{"formula": "BiSbSe3", "sg": "R3m", "case": "ε_biax = +1% in the (0001) plane, all other strains zero", "xc": "PET-OMAD-S+D3(BJ) (machine-learned potential)", "lowest optical phonon at the zone centre (negative if imaginary) [cm⁻¹]": 48.89}
{"formula": "wurtzite BN", "measured": "BN (hexagonal layered (hBN), P63/mmc): size of the birefringence = 0.9 (single crystal, at 250 nm, optically negative, imaging spectroscopic ellipsometry); BN (zincblende, F-43m): electronic permittivity = 4.5, refractive index = 2.117 (visible range)", "xc": "DFT-PBEsol", "lowest optical phonon at the zone centre (negative if imaginary) [cm⁻¹]": 468.6, "mean electronic relative permittivity": 4.635, "long-wavelength refractive index (mean over directions)": 2.153, "birefringence (extraordinary less ordinary index)": 0.037}
{"formula": "ordered Mg0.25Cd0.25Zn0.5S", "sg": "P3m1", "xc": "DFT-PBE", "lowest optical phonon at the zone centre (negative if imaginary) [cm⁻¹]": 44.07}
{"formula": "NaScO2", "sg": "I41/amd", "xc": "MACE-MPA-0 (machine-learned potential)", "lowest optical phonon at the zone centre (negative if imaginary) [cm⁻¹]": 107.2}